Calculations on O3 Pb1 Ti1 (P4mm) ((100)-plane biaxial strain: +3.6%, cell clamped out of plane) with hybrid DFT (HSE06) yield a calculated E$_{g}$ (direct) of 3.479 eV.
Calculations on wurtzite AlSb ((10$\bar{1}$0)-plane biaxial strain: -2.25%, cell clamped out of plane) with DFT (PBEsol) yield an elastic strain energy of 12.81 meV per atom and an average of the two in-plane principal stresses (tension taken as positive) of -3.212 GPa.
Calculations on N4 Sn3 (P31c) (uniaxial [1$\bar{1}$00] strain of -2.4%) with DFT (r2SCAN) yield a calculated E$_{g}$ (direct) of 0.803 eV. As measured, unstrained N4 Sn3 (γ, spinel, Fd-3m) has a band gap of 1.55 eV.
Calculations on Ru4Co (R-3m) with DFT (PBEsol) (remark: doubtful: it includes the strain energy of another functional's geometry) yield a ΔH$_{f}$ of 0.19 eV per atom.
Calculations on AgCuAl2 (Fm-3m) with PET-OMat-S (machine-learned potential) (remark: without LO-TO splitting) yield a highest optical phonon frequency at Γ of 222 cm-1.
With DFT (PBE), we obtain for Ga1 P1 (P$\bar{6}$m2) a ΔH$_{f}$ of 0.12 eV per atom. In experiments on Ga1 P1 (F-43m), the formation enthalpy is -100 kJ/mol (298 K, thermochemical tables).
With DFT (PBEsol), we obtain for Nb1 O8 Ti2 V1 (Cm) a ΔH$_{f}$ of -2.87 eV per atom.
Calculations on Ge3 Y1 (Cmcm) with DFT (PBEsol) yield an average volume per atom of 20.0 Å³ per atom.